{"compound": "braunite (Mn7SiO12)", "method": "PBE0", "incompressibility [GPa]": 192}
{"compound": "hcp hafnium metal", "expt.": "bulk modulus = 112.9 GPa (hcp (alpha), high-pressure XRD)", "method": "PET-OMAD, Reuss's bound at 300 K, on a structure that the potential relaxed and DFT didn't", "incompressibility [GPa]": 93}
{"compound": "mullite-type Mn2BiO5", "expt.": "bulk modulus = 138 GPa (synchrotron powder XRD in diamond anvil cell)", "method": "HSE06, Reuss's bound, as under hydrostatic pressure", "incompressibility [GPa]": 130}
{"compound": "AlTa4C3 MAX phase", "expt.": "bulk modulus = 261 GPa (high-pressure X-ray diffraction)", "method": "B3LYP", "incompressibility [GPa]": 237}
{"compound": "rock-salt LiCl", "space_group": "Fm-3m", "expt.": "bulk modulus = 31.68 GPa (NaCl structure, 298 K, from single-crystal elastic constants)", "method": "r2SCAN, Reuss's bound at 300 K", "incompressibility [GPa]": 29}
{"compound": "KNbO3 (potassium metaniobate)", "space_group": "Pm-3m, No. 221", "expt.": "KNbO3 (orthorhombic, Amm2): bulk modulus = 143 GPa (300 K, isothermal, Murnaghan fit up to 12 GPa, X-ray diffraction under pressure)", "method": "rev-vdW-DF2", "incompressibility [GPa]": 184}
{"compound": "cubic MnKCs2F6", "method": "PBEsol, Reuss's bound at 300 K, on the crystal relaxed again in that", "incompressibility [GPa]": 30}
{"compound": "rhodochrosite (manganous carbonate)", "expt.": "bulk modulus = 107 GPa", "method": "optB86b-vdW, Reuss's bound, as under hydrostatic pressure", "incompressibility [GPa]": 101}